First-principles data

rVV10 gives C<sub>6</sub>H<sub>6</sub>O<sub>4</sub> (P2<sub>1</sub>, #4) a V/N of 9.2 Å3/atom. When it is measured, the volume is 9.73 Å³/atom (173 K, diffraction).

DFT-HSE06 gives MgMnMo2O8 (P2) (+0.5% biaxial strain in the (010) plane) a V/N of 11.2 Å3/atom.